Calculated properties

At the SevenNet-0 (machine-learned potential) level, ordered ScIn0.5Al0.5O3 (P-6m2, #187) shows a volume of 12.0 Å³/atom.

At the PET-OMat-S (machine-learned potential) level, manganese orthosilicate (I-42m, #121) (remark: not the ground state) shows a volume of 14.3 Å³/atom. In experiments on Mn2SiO4 (Pnma), the volume is 11.61 Å³/atom (diffraction).

At the r2SCAN level, ordered Si0.5Ge0.5 (P63/mmc, #194) shows a volume of 17.8 Å³/atom.

At the PBEsol level, RbMnPBr (Cc, #9) (remark: not the ground state) shows a volume of 27.7 Å³/atom.

At the PBEsol level, ordered W0.2Mo0.8C (Amm2, #38) (-1.6% (001) biaxial strain) shows a volume of 10.0 Å³/atom.

At the RPBE level, Ta3NiSi4 (Pm, #6) (-4.5% (001) biaxial strain) shows a volume of 14.9 Å³/atom.

At the WC level, HfSn (P213, #198) shows a volume of 22.2 Å³/atom. In experiments on HfSn (P213), the volume is 21.88 Å³/atom (diffraction).

At the SevenNet-0 (machine-learned potential) level, tetragonal zirconium dioxide shows a volume of 11.8 Å³/atom. In the lab, ZrO2 (P42/nmc) shows a volume of 11.13 Å³/atom (diffraction).

According to GFN1-xTB (tight binding), ordered Sn0.125Si0.875 (P-43m, #215) has a volume of 23.0 Å³/atom.

According to PET-OMat-S (machine-learned potential), CoNiB2 (Pmn21, #31) (uniaxially strained by -1.5% along [100]) has a volume of 7.8 Å³/atom.

According to r2SCAN, ordered Ga0.25Al0.75As (Pmm2, #25) has a volume of 22.2 Å³/atom.

At the PET-MAD-S 1.6 (machine-learned potential) level, Pb2SSe (Pmm2) shows a volume of 28.3 Å³/atom.

At the PBE level, CuSnAlAs2 (Pmmm) shows a volume of 23.6 Å³/atom.

According to SevenNet-l3i5 (machine-learned potential), Lu4Ti3O12 (R-3) has a volume of 11.3 Å³/atom.

According to PBE, κ-Hf9W4Co has a volume of 19.8 Å³/atom.

At the rev-vdW-DF2 level, Sn2CGe (Pm, #6) shows a volume of 21.2 Å³/atom.

At the PET-OMat-S (machine-learned potential) level, ordered W0.75Mo0.25O3 (P4/mmm, #123) (pressure: 3 GPa) shows a volume of 14.0 Å³/atom.

At the MACE-MPA-0+D3(BJ) (machine-learned potential) level, BiSb3SeTe5 (R3m, #160) (+1% (0001) biaxial strain) shows a volume of 31.4 Å³/atom.

According to PBEsol, FePt2Mn (Pmmm) (-2% uniaxial strain along [010]) has a volume of 13.5 Å³/atom.

According to PBEsol, ordered In0.5GaAl0.5Se3 (R3, #146) has a volume of 22.1 Å³/atom.

According to PBE+D3(BJ), Bi2Sb2S3Te3 (Cm) (-1.5% uniaxial strain along [010]) has a volume of 28.5 Å³/atom.

According to r2SCAN, AgCu2In (F-43m) (at 2 GPa) has a volume of 15.2 Å³/atom.

At the PBEsol level, ZnSnO3 (R32) (started as R3) shows a volume of 11.4 Å³/atom.

At the MACE-MPA-0 (machine-learned potential) level, ordered ZnS0.5Se0.5 (P3m1, #156) (+1.5% (0001) biaxial strain) shows a volume of 22.5 Å³/atom.

At the PBE level, LuBa2Cu3O6 (P4/mmm, #123) (uniaxially strained by +0.8% along [001]) shows a volume of 15.2 Å³/atom. Experimentally, unstrained LuBa2Cu3O6 (P4/mmm) has a volume of 14.55 Å³/atom (diffraction).

At the LDA level, β-silicon nitride (P63/m starting geometry) shows a volume of 10.3 Å³/atom. Experimentally, Si3N4 (P63/m) has a volume of 10.42 Å³/atom (diffraction).

At the rev-vdW-DF2 level, half-Heusler titanium nickel tin shows a volume of 17.6 Å³/atom. In the lab, it shows a volume of 17.44 Å³/atom (diffraction).

According to PET-MAD-S 1.6 (machine-learned potential), ReO3-type tungsten(VI) oxide has a volume of 13.7 Å³/atom. Experiment gives WO3 (P21/c) a volume of 13.24 Å³/atom (diffraction).

At the PBE level, CuZn3O4 (Cm, #8) shows a volume of 12.3 Å³/atom.

At the r²SCAN+rVV10 level, antimony sulfide (R-3m, #166) shows a volume of 24.3 Å³/atom. When Sb2S3 (Pnma) is measured, the volume is 24.30 Å³/atom (diffraction).

According to r2SCAN, Sc4In3N7 (C2/m) has a volume of 11.9 Å³/atom.

According to PBEsol, TlAlPAs (Pmn21, #31) has a volume of 24.6 Å³/atom.